Simulation summary

cyclohexasulfur (S), at 0.5 GPa by rVV10 => V/N 22.5 Å3/atom [experiment: S (R-3) at ambient pressure: volume 23.56 Å³/atom (183 K, diffraction)]
Ga2ZnCuLa [I-4m2] by r2SCAN+D3(BJ)-ATM => V/N 18.7 Å3/atom
HgAt2 [Cmc21] by LDA => V/N 36.9 Å3/atom
Re4S3Se5 [P3m1] by rev-vdW-DF2 (remark: doubtful: it relaxed to a cell whose proportions differ from the given one's by over 8%) => V/N 18.8 Å3/atom
Sr3Zn2O5 [Immm] by r²SCAN => V/N 14.5 Å3/atom
Mg4BeS3Te2 [R3m] by GGA-PBEsol => V/N 24.6 Å3/atom
W2Ta [Cmcm] by SG4 => V/N 16.3 Å3/atom
ZnHg2CdTe4 [Amm2] by PET-OMat-S (machine-learned potential) => V/N 34.9 Å3/atom
ZnHg2Cd2Se5 [Imm2] by MS-PBEl => V/N 28.3 Å3/atom
Al3InSb4 [I4/mmm] by PET-MAD-S 1.6 (machine-learned potential) => V/N 24.7 Å3/atom
AlWNbTi [P4mm], at 2.5 GPa by LDA => V/N 15.5 Å3/atom
Sn2ZnMgAs4 [I-4] by GGA-PBEsol => V/N 26.2 Å3/atom
SbCrF6 [R-3] by PET-OMat-S (machine-learned potential) (remark: doubtful: it relaxed to a cell whose proportions differ from the given one's by over 8%) => V/N 16.9 Å3/atom
Fe7Pd2 [P-31m] by HSEsol (remark: doubtful: the cells may be in different spin or electronic states, so their differences needn't come from the stated change) => V/N 12.9 Å3/atom
GaAl5N6 [P3m1] by PET-OMat-S+D3(BJ) (machine-learned potential) => V/N 10.6 Å3/atom
FeGeN2 [P63/mmc] by HSE06 => V/N 10.3 Å3/atom